Calculated properties

## Hf2ZrWN4 (space group P3m1)
MACE-MPA-0 (machine-learned potential) results
remark: without LO-TO splitting
maximum zone-center phonon frequency (no LO-TO splitting): 557 cm^-1

## Ag2HgSiSe3Te (space group Cm), +0.75% biaxial strain in the (001) plane
PBEsol results
remark: without LO-TO splitting
maximum zone-center phonon frequency (no LO-TO splitting): 387 cm^-1

## AlP (aluminum phosphide) (space group P4_2/mnm), +3% uniaxial strain along [001]
PBEsol results
remark: without LO-TO splitting
maximum zone-center phonon frequency (no LO-TO splitting): 449 cm^-1

## ordered CuZn0.5Cd0.5VO4 (space group C2/m), +1.5% biaxial strain in the (001) plane
PBEsol results
remark: without LO-TO splitting
maximum zone-center phonon frequency (no LO-TO splitting): 813 cm^-1

## W2IrRu (space group I4/mmm), on the lattice of W2IrCo
HSE06 results
remark: without LO-TO splitting
maximum zone-center phonon frequency (no LO-TO splitting): 245 cm^-1

## Ba2TcH7 (space group Cm), +4.5% shear strain between [001] and [010]
PBEsol results
remark: doubtful: the cell may not be fully relaxed; without LO-TO splitting
maximum zone-center phonon frequency (no LO-TO splitting): 1939 cm^-1

## Er2SbO2 (space group I4/mmm)
SevenNet-l3i5 (machine-learned potential) results
remark: without LO-TO splitting
maximum zone-center phonon frequency (no LO-TO splitting): 523 cm^-1

## LiCdPSe4 (space group I-4)
optB88-vdW results
remark: without LO-TO splitting
maximum zone-center phonon frequency (no LO-TO splitting): 394 cm^-1

## W2MoGeC4 (space group P3m1)
PET-OMat-S (machine-learned potential) results
remark: without LO-TO splitting
maximum zone-center phonon frequency (no LO-TO splitting): 698 cm^-1

## SrNi2As2 (space group I4/mmm), +3% biaxial strain in the (100) plane, other dimensions held
HSE06 results
remark: without LO-TO splitting
maximum zone-center phonon frequency (no LO-TO splitting): 226 cm^-1

## Zn2SiO4-III (space group Pnma), +3% shear strain between [001] and [010]
rigid-ion Morse (force field) results
remark: without LO-TO splitting
maximum zone-center phonon frequency (no LO-TO splitting): 919 cm^-1

## HfPt3S8 (space group P-3m1), +1.5% biaxial strain in the (0001) plane
HSE06+D3(BJ) results
remark: without LO-TO splitting
maximum zone-center phonon frequency (no LO-TO splitting): 363 cm^-1

## Hf2AlSi2 (space group Immm), -1.6% biaxial strain in the (010) plane
r2SCAN results
remark: without LO-TO splitting
maximum zone-center phonon frequency (no LO-TO splitting): 455 cm^-1

## La2CrMoO8 (space group C2), +2% uniaxial strain along [001]
r2SCAN results
remark: without LO-TO splitting
maximum zone-center phonon frequency (no LO-TO splitting): 887 cm^-1

## D03 Fe3Ga (space group Fm-3m), at 4 GPa
HSE06 results
remark: without LO-TO splitting
maximum zone-center phonon frequency (no LO-TO splitting): 282 cm^-1

## Ti6Ga2C (space group P4/mmm), +2% uniaxial strain along [001]
PET-MAD-S 1.6 (machine-learned potential) results
remark: without LO-TO splitting
maximum zone-center phonon frequency (no LO-TO splitting): 738 cm^-1

## ScZrSnC (space group P63mc)
MACE-MPA-0 (machine-learned potential) results
remark: without LO-TO splitting
maximum zone-center phonon frequency (no LO-TO splitting): 443 cm^-1

## ordered Ge0.5Si3.5C (space group R3m)
HSE06 results
remark: without LO-TO splitting
maximum zone-center phonon frequency (no LO-TO splitting): 773 cm^-1

## In2Ga5Sb7 (space group R3m)
MACE-MPA-0+D3(BJ) (machine-learned potential) results
remark: without LO-TO splitting
maximum zone-center phonon frequency (no LO-TO splitting): 206 cm^-1

## ordered Hg0.375Cd0.625S (space group R3m)
r2SCAN results
remark: without LO-TO splitting
maximum zone-center phonon frequency (no LO-TO splitting): 292 cm^-1

## Mg2Ta2O7 (space group C2/m)
r2SCAN results
remark: without LO-TO splitting
maximum zone-center phonon frequency (no LO-TO splitting): 958 cm^-1

## ordered Cd0.25Mg0.75S0.75Se0.25 (space group R3m)
SevenNet-0 (machine-learned potential) results
remark: without LO-TO splitting
maximum zone-center phonon frequency (no LO-TO splitting): 335 cm^-1

## CaMnF6 (space group R-3), -1.5% uniaxial strain along [0001]
HSE06 results
remark: without LO-TO splitting
maximum zone-center phonon frequency (no LO-TO splitting): 655 cm^-1

## ZnSe (space group R3m)
PBEsol results
remark: without LO-TO splitting
maximum zone-center phonon frequency (no LO-TO splitting): 241 cm^-1
observed: ZnSe (zinc blende, F-43m): highest zone-centre phonon = 205 cm⁻¹ (powder, 300 K, Raman scattering)

## CaAg2 (space group Imma)
HISS results
remark: without LO-TO splitting
maximum zone-center phonon frequency (no LO-TO splitting): 181 cm^-1

## NbPtS3Se (space group P3m1)
rVV10 results
remark: without LO-TO splitting
maximum zone-center phonon frequency (no LO-TO splitting): 356 cm^-1

## ordered La2Sc2Se0.5S0.5 (space group C2/m), on the lattice of La4Al4SeS
SevenNet-l3i5 (machine-learned potential) results
remark: without LO-TO splitting
maximum zone-center phonon frequency (no LO-TO splitting): 333 cm^-1

## FePt2Cd (space group P4/mmm)
SOGGA results
remark: without LO-TO splitting
maximum zone-center phonon frequency (no LO-TO splitting): 267 cm^-1

## GeTiO4 (space group Cc), +2% biaxial strain in the (100) plane, other dimensions held
PBEsol results
remark: without LO-TO splitting
maximum zone-center phonon frequency (no LO-TO splitting): 1003 cm^-1

## AgAl3 (space group Pmmm), on the lattice of NiAl3
r2SCAN results
remark: without LO-TO splitting
maximum zone-center phonon frequency (no LO-TO splitting): 431 cm^-1

## ordered In0.25Ga0.25Al0.5N (space group P-42m), +1.6% biaxial strain in the (110) plane
PBEsol results
remark: without LO-TO splitting
maximum zone-center phonon frequency (no LO-TO splitting): 651 cm^-1

## AgAs3O6 (space group P2/m)
PBEsol results
remark: without LO-TO splitting
maximum zone-center phonon frequency (no LO-TO splitting): 596 cm^-1